{"formula": "Al₄P₃Bi", "sg": "#160", "xc": "PET-MAD-S 1.6 (machine-learned potential)", "remark": "without LO-TO splitting", "top zone-centre optical mode [1/cm]": 444}
{"formula": "Al₃InP₂Sb₂", "sg": "#160", "xc": "AM05", "formation energy from the elements [eV atom⁻¹]": -0.2}
{"formula": "Ga₂Sr₂O₅", "sg": "#12", "xc": "r²SCAN", "average Ga-site bond length (6 nearest neighbors) [angstrom]": 2.116}
{"formula": "Mo2Cu3Ag3", "sg": "Amm2", "case": "on the lattice of Mo2Ru3Ag3", "xc": "r²SCAN", "average nearest-neighbour interatomic distance [angstrom]": 2.661, "average Cu-site bond length (12 nearest neighbors) [angstrom]": 2.789}
{"formula": "Cl (chlorine)", "sg": "#14", "case": "at 4.5 gigapascals", "measured": "Cl (Cmce) at ambient pressure: highest zone-centre phonon = 539 cm⁻¹ (Raman spectroscopy)", "xc": "DFT-LDA", "remark": "without LO-TO splitting", "top zone-centre optical mode [1/cm]": 426}
{"formula": "LiIBr2", "sg": "C2/m", "xc": "BLYP", "V/N [Å3/atom]": 35}
{"formula": "RuIr", "sg": "#59", "xc": "MACE-MPA-0 (machine-learned potential)", "formation energy from the elements [eV atom⁻¹]": 0.0}
{"formula": "SnCdCu₂STe₃", "sg": "#8", "xc": "GGA-PBEsol", "DOS within ~0.4 eV of EF [states/eV per atom]": 0.134, "highest Gamma-point phonon wavenumber of the calculated cell [1/cm]": 287.2}
{"formula": "NaLuAs2O7", "sg": "C2", "xc": "optB88-vdW", "calculated band gap Eg [eV]": 3.7}
{"formula": "Bi₃Cd₂Mg₂Li₄Sb", "sg": "#42", "xc": "PET-MAD-S 1.6 (machine-learned potential)", "formation energy from the elements [eV atom⁻¹]": -0.5}
{"formula": "RhPtZnCd", "sg": "Pmmm", "case": "on the lattice of RhPtZnIn", "xc": "GGA-PBEsol", "bulk resistivity at room temperature [μΩ·cm]": 8}
{"formula": "BiAlO₃", "sg": "#12", "case": "+1% (001) biaxial strain", "xc": "HSE", "V/N [Å3/atom]": 12}